First-principles data

* (11-20)-oriented Cd3ZnSTe3 surface (R3m), 4.4 Å slab: r²SCAN ionization energy 5.76 eV
* (010)-oriented RbH2OF surface (Pnma), 8.3 Å slab: GGA-PBEsol ionization energy 6.39 eV
* Cd2SnGeAs4 (I-42m), (100) surface, 5.9 Å film: LDA ionization energy 5.16 eV
* (001)-oriented KGaSe2 surface (C2/c), 5.4 Å slab: GGA-PBEsol ionization energy 5.20 eV
* (11-20)-oriented Cd4S3Te surface (R3m), 10.6 Å slab: HISS+SOC ionization energy 6.00 eV
* (100)-oriented ZrTiAs2Te2 surface (Imm2), 3.6 Å slab: GGA-PBEsol ionization energy 4.54 eV
* Li4CuNCl2 (Immm), (010) surface, 14.7 Å film: WC (remark: doubtful: the smearing may have much effect on the result) ionization energy 1.75 eV
* Ga3Al2As5 (I-4m2), (100) surface, 8.0 Å film: LDA ionization energy 5.16 eV
* Sn3As2S6 (P-3), (10-11) surface, 8.8 Å film: HISS ionization energy 5.30 eV
* TiO2 (Pnma), (001) surface, 18.1 Å film: SCAN ionization energy 6.90 eV; vs experiment: TiO2 (P42/mnm): ionisation energy = 7.36 eV (single crystal, (001) face, photoelectron spectroscopy)
* (010)-oriented AgSnInSe3 surface (Cmcm), 13.4 Å slab: r²SCAN ionization energy 5.18 eV
* GeS, neutral S vacancy in a sheet, 32-atom cell: GGA-PBEsol (remark: doubtful) ionization energy 5.89 eV